First-principles data

We ran G0W0+BSE on Ba3SnO5 in #215 (using the Ba3GeO5 cell parameters) and found that its index of refraction n at a wavelength of 589 nm accounting for electron-hole attraction is 1.987. We ran rigid-ion Morse (force field) on ordered Zr0.5Ti0.5O2 in #113 (+2% axial strain along [001] at fixed cross-section) and found that its energy difference ΔE with respect to the unstrained lattice is 6.822 meV atom⁻¹ and its uniaxial normal stress (compression negative) is 9.187 GPa. We ran DFT (LDA) on Pt16BiAs in C2/m (remark: doubtful: it includes the strain energy of another functional's geometry) and found that its enthalpy of formation is 0.03 eV atom⁻¹. We ran DFT-PBEsol on Mn3Al in #194 (using the Mn3Ga cell parameters) and found that its net magnetic moment μ is 0.76 μ_B/atom. We ran PET-MAD-S 1.6 (machine-learned potential) on cotunnite HfO2 (ε_[010] = +2%, uniaxial) and found that its energy difference ΔE with respect to the unstrained lattice is 3.726 meV atom⁻¹ and its uniaxial normal stress (compression negative) is 5.847 GPa. We ran HISS on SnHg3S4 in #215 and found that its theoretical band gap is 1.17 eV. We ran DFT-PBEsol on RbCr5S8 in #12 (under biaxial strain of +0.5% in the (001) plane) and found that its average volume per atom is 18.2 Å^3/atom. In experiments on unstrained RbCr5S8 (C2/m), the volume is 18.40 Å³/atom (diffraction). We ran DFT (LDA) on Ag8Ni in #139 and found that its DOS near EF (about ±0.2 eV) is 0.342 states/eV per atom. When 2H-CuGaO2 is calculated with MACE-MPA-0 (machine-learned potential), the average volume per atom is 11.5 Å^3/atom. In the lab, CuGaO2 (R-3m) shows a volume of 11.32 Å³/atom (diffraction). When B1 NpSe is calculated with DFT (LDA), the average volume per atom is 22.2 Å^3/atom. We ran DFT-HSE06 on Pb2Zn2SeTe3 in #115 and found that its absorption edge at α = 10 μm⁻¹ is 1.864 eV, its reflectance R at λ = 589 nm is 32.59 %, its refractive index at a wavelength of 589 nm is 3.567, its extinction coefficient at 589 nm is 0.557, its refractive index at a wavelength of 193 nm is 1.261 and its extinction coefficient at 193 nm is 1.926. When C4H10F4GeS2 in #14 is calculated with HSE06+D3(BJ) (remark: without LO-TO splitting), the highest Γ-point phonon frequency is 3218 cm⁻¹. When GaS in P63/mmc (started as NiAs type) is calculated with DFT-PBEsol, the ρ is 4.802 g/cm^3, the mean nearest-neighbour distance is 2.607 Å, the cell length a is 3.556 Å, the c lattice constant is 6.428 Å and the minimum nearest-neighbour distance for Ga is 2.607 Å. In experiments on GaS (hexagonal (lamellar), P63/mmc), the density is 3.86 g/cm³. We ran DFT-PBEsol on Cd2Sn3O8 in #12 (remark: without LO-TO splitting) and found that its highest Γ-point phonon frequency is 636 cm⁻¹. We ran WC on SrHfN2O8 in #147 (remark: doubtful: it includes the strain energy of another functional's geometry) and found that its enthalpy of formation is -1.40 eV atom⁻¹. When Rb4MoS4 in #215 is calculated with DFT-PBEsol, the Hill-averaged shear modulus GH is 8.35 GPa, the Hill-averaged Young's modulus is 21.50 GPa, the C11 is 31.84 GPa, the C12 is 9.42 GPa, the C44 is 6.84 GPa and the maximum atom-resolved spin moment is 1.339 μ_B.